First-principles data

Al5Er3O12 garnet was studied in BEEF-vdW, where its unit cell dimension a equals 12.078 Å. In the lab, it shows a = 11.98 Å (garnet).

cubic pyrochlore AgO3Sb was studied in AM05, where its unit cell dimension a equals 10.312 Å. In experiments on AgO3Sb (Fd-3m), a = 10.32 Å (pyrochlore type, X-ray powder diffraction).

Within r2SCAN0, kesterite-type Cu2GeS4Zn is found to have a unit cell dimension a of 5.329 Å and a lattice constant c of 10.484 Å. As measured, it has a = 5.342, c = 10.51 Å (X-ray diffraction).

tetragonal Be12Ti was studied in r2SCAN meta-GGA, where its unit cell dimension a equals 7.320 Å and its lattice constant c equals 4.157 Å. Measurements on it find a = 7.376, c = 4.2 Å (powder, 303 K, X-ray diffraction).

Within DFT (PBE), LuCo3 in R-3m is found to have a unit cell dimension a of 4.931 Å and a lattice constant c of 24.054 Å. Measurements on it find a = 4.955, c = 24.101 Å (PuNi3 type, X-ray diffraction).

Al2Mg3O12Si3 in Ia-3d was studied in AM05, where its unit cell dimension a equals 11.492 Å. Experiment gives it a = 11.457 Å (diffraction).

CsBa2SnS4Cl in P21/c was studied in BEEF-vdW, where its unit cell dimension a equals 10.129 Å, its b equals 9.044 Å, its lattice constant c equals 12.875 Å and its unit-cell angle β equals 91.09 degrees.

BrSSb in Pnma was studied in DFT (PBEsol), where its unit cell dimension a equals 8.147 Å, its b equals 3.912 Å and its lattice constant c equals 9.893 Å. In experiments on it, a = 8.178, b = 3.934, c = 9.7 Å (diffraction, on the paper's own axes).

Within r2SCAN meta-GGA, pyrite-type RuS2 is found to have a unit cell dimension a of 5.631 Å. Measurements on it find a = 5.6 Å (pyrite, 298 K, X-ray diffraction).

Within r2SCAN0, Ba2CoWO6 in Fm-3m is found to have a unit cell dimension a of 8.080 Å. Experimentally, it has a = 8.106 Å (cubic double perovskite, rock-salt ordered, 300 K, neutron powder diffraction).

Within LAK, distorted rutile MoO2 is found to have a unit cell dimension a of 5.610 Å, a b of 4.894 Å, a lattice constant c of 5.693 Å and a unit-cell angle β of 119.27 degrees. In experiments on MoO2 (P21/c), a = 5.61, b = 4.85, c = 5.62 Å (monoclinic MoO2, powder, P21/c setting, XRD Rietveld refinement, on the paper's own axes).

rutile F2Mg was studied in optB86b-vdW, where its unit cell dimension a equals 4.657 Å and its lattice constant c equals 3.074 Å. Experiment gives F2Mg (P42/mnm) a = 4.64, c = 3.06 Å (rutile).

Tl2Hg3S4 in C2/c was studied in vdW-DF2 (remark: it relaxed far from the starting structure), where its unit cell dimension a equals 12.295 Å, its b equals 7.001 Å, its lattice constant c equals 14.139 Å and its unit-cell angle β equals 110.08 degrees.

cohenite (CFe3) was studied in HSEsol, where its unit cell dimension a equals 5.227 Å, its b equals 6.385 Å and its lattice constant c equals 4.695 Å. Experimentally, it has a = 5.09 Å (oP16, on the paper's own axes).

FeLa4S10Sb2 in Pbcm was studied in PBE+D3, where its unit cell dimension a equals 14.970 Å, its b equals 7.537 Å and its lattice constant c equals 13.047 Å. Measurements on FeLa4S10Sb2 (Pbcm) find a = 15.066, b = 7.59, c = 13.341 Å (293 K, diffraction, on the paper's own axes).

Within optB86b-vdW, AuCdCsS2 in Cmme is found to have a unit cell dimension a of 6.558 Å, a b of 13.864 Å and a lattice constant c of 6.108 Å. Measurements on it find a = 6.583, b = 14.055, c = 6.037 Å (diffraction, on the paper's own axes).

Within optB88-vdW, zinc-blende CdSe in F-43m is found to have a unit cell dimension a of 6.172 Å. In experiments on CdSe (F-43m), a = 6.05 Å (β (cubic)).

cotunnite-type BaI2 was studied in r2SCAN+rVV10, where its unit cell dimension a equals 8.886 Å, its b equals 5.272 Å and its lattice constant c equals 10.692 Å. Measurements on it find a = 8.922, b = 5.304, c = 10.695 Å (quoted from Brackett et al., on the paper's own axes).

Heusler Co2GaTi was studied in DFT (PBE), where its unit cell dimension a equals 5.835 Å. Measurements on it find a = 5.848 Å (298 K).

BaCuFSe in P4/nmm was studied in r2SCAN+rVV10, where its unit cell dimension a equals 4.200 Å and its lattice constant c equals 9.093 Å. Experiment gives it a = 4.239, c = 9.122 Å.

O11Pb2Se2V2 in P-1 was studied in HSE06 hybrid DFT, where its unit cell dimension a equals 6.925 Å, its b equals 7.232 Å, its lattice constant c equals 9.965 Å, its unit-cell parameter α equals 97.34 degrees, its unit-cell angle β equals 93.65 degrees and its γ equals 95.81 degrees.

Within PBE+D3, Na2O3S in P-3 is found to have a unit cell dimension a of 5.470 Å and a lattice constant c of 6.048 Å. Measurements on it find a = 5.44, c = 6.13 Å (G3_2).

LuNi in Pnma was studied in PBE0, where its unit cell dimension a equals 6.941 Å, its b equals 4.077 Å and its lattice constant c equals 5.322 Å.

defect chalcopyrite HgGa2S4 in I-4 was studied in DFT (PBE), where its unit cell dimension a equals 5.645 Å and its lattice constant c equals 10.410 Å. As measured, it has a = 5.507, c = 10.23 Å (defect chalcopyrite, 298 K).